Computed values

Ba2MgSn6 in P-3m1 by DFT (r2SCAN) -> Ba-5d N(EF) per eV per Ba atom 0.31, Sn-5s N(EF) per eV per Sn atom 0.049, Sn-5p N(EF) per eV per Sn atom 0.40
Mn2Pt3Ga in C2/m by DFT (r2SCAN) -> bare plasma frequency ωpl 4.73 eV, √⟨v_F²⟩ 7.19 ×10⁵ m/s, electrical resistivity times electron MFP 16.7 ×10⁻¹⁶ Ω m², min. plasma freq. 3.49 eV, largest principal value of ωp 6.42 eV, electrical resistivity times electron mean free path (ρ·λ) for transport along the best axis 9.33 ×10⁻¹⁶ Ω m²
Zn2CrTa2O8 in C2/c by hybrid DFT (HSE06) -> theoretical VBM–CBM gap 2.28 eV
YbAgF4 in I4/mcm by DFT (r2SCAN) -> main component Vzz of the EFG tensor at Ag 9.45 ×10²¹ V/m², silver electric field gradient (EFG) asymmetry parameter 0.54, main component Vzz of the EFG tensor at F -3.89 ×10²¹ V/m², fluorine electric field gradient (EFG) asymmetry parameter 0.04
Sc2AgSe in Cmcm by DFT (r2SCAN) -> bulk modulus B0 86 GPa
Ba3Sr8Ca in P-31m by DFT (r2SCAN) -> g(EF) 1.09 per eV per atom
TiCrB3 in Cmcm by DFT (r2SCAN) -> average Ti Bader charge 1.54 e, average Cr Bader charge 0.88 e, average B Bader charge -0.81 e
CsBa2Ta3O10 in P4/mmm by DFT (r2SCAN) -> mean Bader basin volume V_Bader of Cs 34.9 Å3, mean Bader basin volume V_Bader of Ba 20.8 Å3, mean Bader basin volume V_Bader of Ta 9.6 Å3, mean Bader basin volume V_Bader of O 14.4 Å3
Gd2CoAl4Ge2 in I4/mmm by DFT (r2SCAN) -> bare plasma frequency ωpl 2.67 eV, √⟨v_F²⟩ 4.88 ×10⁵ m/s, electrical resistivity times electron MFP 34.9 ×10⁻¹⁶ Ω m², min. plasma freq. 1.37 eV, largest principal value of ωp 3.12 eV, electrical resistivity times electron mean free path (ρ·λ) for transport along the best axis 25.3 ×10⁻¹⁶ Ω m²
Ca2ICl3 in C2/m by hybrid DFT (HSE06) -> theoretical VBM–CBM gap 5.30 eV
LaZn2 in P63/mmc by DFT (r2SCAN) -> mean atomic volume 20.8 A^3/atom; vs measured: LaZn2 (Imma): volume 23.00 Å³/atom (diffraction)
TlSb3S5 in P21/c by r2SCAN+rVV10 -> electron band mass 0.99 m_0